Calculated properties

According to r²SCAN-L, SrAg2Au [I4/mmm, No. 139] has a volume per atom of 22.7 Å³ per atom.
At the r²SCAN level, the (010) surface plane of MnRh6Zn5 [Cmmm, No. 65] shows a surface energy γ of 1.85 J/m².
At the r²SCAN+rVV10 level, Nb2PdSn [Immm, No. 71] shows a total magnetic moment per atom of 0.00 μB per atom.
At the r²SCAN level, L10 MnGa [P4/mmm, No. 123] shows a volume per atom of 14.2 Å³ per atom.
At the r²SCAN level, Mo3Co2N [P4132] shows a volume per atom of 12.2 Å³ per atom. Experiment gives it a volume of 12.34 Å³/atom (diffraction).
According to r²SCAN, Cu2SnTeSe2 [Imm2, No. 44] has an E_f of -0.27 eV atom⁻¹.
At the r²SCAN+rVV10 level, the (231) surface plane of Sc2Nb3Si3 [Amm2, No. 38] shows a surface energy γ of 2.27 J/m².
At the r²SCAN+rVV10 level, the (03-32) surface of Sc2TeO6 [P321] (remark: about 0.4 eV more on a face of like energy) shows an electron affinity (semilocal DFT) of 3.72 eV and an IE (semilocal DFT) of 7.59 eV.
According to r²SCAN, ordered Sr0.75Ca0.25O [Pm-3m, No. 221] has an E_f of -3.00 eV atom⁻¹.
At the HSE level, rhombohedral germanium(II) selenide shows a calculated energy band gap of 0.62 eV. Experimentally, GeSe (Pnma) has a band gap of 1.2 eV (optical).
At the r²SCAN level, In3SeS3 [I-43m, No. 217] shows a volume per atom of 23.3 Å³ per atom.
According to r²SCAN, Zr2Cl [P-3m1] (remark: the magnetic order is undecided) has a largest atomic magnetic moment of 0.28 Bohr magnetons, a magnetic polarization J of 0.00 T, an absolute value of the spin polarization at E_F of 0.00 % and a FM stabilisation energy against the most favourable competing order of -1.4 meV per magnetic atom.